Computed values

| Compound | Space group | System | Theory | Remark | Result | experiment |
|---|---|---|---|---|---|---|
| triclinic Al1 Cd1 Ga1 Se3 Te1 | P1 | - | GGA-PBEsol | - | volume 26.9 Å³/atom | - |
| hexagonal Al6 Fe1 Ga2 | P-62m | - | AM05 | - | density of states within about 0.2 eV of the Fermi level 0.307 states/eV per atom; spin polarisation near the Fermi level 10.81 %; largest spin moment on one atom 0.437 μB | - |
| rhombohedral Al2 As1 In3 N4 | R3m | -1% equibiaxial strain in (10-10) | r²SCAN | - | lowest optical phonon at the zone centre (negative if imaginary) 44.41 cm⁻¹ | - |
| rhombohedral Al1 B1 N2 | R3m | under +0.75% shear between [1-100] and [0001] | GW (G0W0@PBEsol) | - | theoretical smallest direct gap 5.153 eV | - |
| IrPb | P63/mmc | - | r²SCAN | - | volume 21.0 Å³/atom | volume = 19.21 Å³/atom (diffraction) |
| hexagonal Se1 Ti2 | P63/mmc | - | HISS | - | volume 17.0 Å³/atom | Se1 Ti2 (Pnnm): volume = 16.46 Å³/atom (diffraction) |
| trigonal Au1 Rh1 Sn2 | P-3m1 | with the lattice vectors of NiAuSn2 | GGA-PBEsol | - | resistivity times mean free path, ρλ (in the basal plane) 7.859 10⁻¹⁶ Ω m²; resistivity times mean free path, ρλ (along c) 17.15 10⁻¹⁶ Ω m² | - |
| hexagonal Cu1 N1 Ti3 | P63/mmc | - | AM05 | doubtful: it includes the strain energy of another functional's geometry | energy of formation -0.75 eV/atom | - |
| rhombohedral Mg4 S1 Se2 Te1 | R3m | - | GGA-PBEsol | - | energy of formation -1.14 eV/atom | - |
| rhombohedral As2 B2 Ba1 O7 | R32 | - | GGA-PBEsol | - | static permittivity 11.0 | - |
| monoclinic Ca1 Pb2 S1 Se2 Sr1 Te1 | Pm | - | PET-OMat-S (machine-learned potential) | - | shear modulus (Hill average) 24.22 GPa; Young's modulus (Hill average) 60.98 GPa; highest zone-centre vibration of the computed cell 193.3 cm⁻¹; energy of mixing from SrCaPb2TeS3 and SrCaPb2TeSe3 in the Pm structure -11.60 meV/atom; Poisson's ratio (Hill average) 0.259; longitudinal speed of sound in a polycrystal 3.560 km/s | - |
| tetragonal Ge1 Se5 Sr4 | I4 | - | LDA | - | energy of formation -1.70 eV/atom | - |
| tetragonal Ag1 B1 Se2 | I-42d | - | r²SCAN | - | mean electron mass 0.22 m_e | - |
| rhombohedral Ag6 F8 Sr1 | R-3 | - | HSE | - | theoretical band gap 2.47 eV | - |
| tetragonal As1 O5 Ta1 | P4/nmm | - | GGA-PBEsol | - | static permittivity 18.5 | - |
| trigonal Nb1 S8 Sn3 | P-3m1 | under 1 GPa pressure | rVV10 | - | density of states within about 0.4 eV of the Fermi level 0.323 states/eV per atom | - |
| monoclinic Mg2 O3 Ta1 | C2/m | - | GGA-PBEsol | doubtful: it relaxed to a cell whose proportions differ from the given one's by over 8% | volume 9.9 Å³/atom | - |
| cubic Co1 V1 | Pm-3m | - | r²SCAN | without LO-TO splitting | top optical phonon 236 cm-1 | - |
| orthorhombic Ba1 Cu2 N1 Si2 | Fmmm | - | r²SCAN | - | volume 16.6 Å³/atom | - |
| orthorhombic C3 Ca1 Mg1 | Pmn21 | - | r²SCAN | - | static permittivity 12.1 | - |
| orthorhombic Cu2 O1 Rb2 Se1 | Amm2 | - | GGA-PBEsol | doubtful | hole mass (harmonic mean over directions) 0.560 m_e | - |
| tetragonal Cu2 Ga1 In1 S4 | I-4 | uniaxial strain ε = -1.5% along [110] | PET-OMAD-S (machine-learned potential) | - | lowest optical phonon at the zone centre (negative if imaginary) 67.82 cm⁻¹ | - |
| orthorhombic Co1 Mn1 Ni1 Pt1 | Pmmm | +0.75% equibiaxial strain in (001) | optB86b-vdW | - | volume 12.2 Å³/atom | - |
| cubic Fe1 Nb1 O6 Pb1 Sr1 | F-43m | - | vdW-DF | not the ground state | net moment 0.49 μB/atom | - |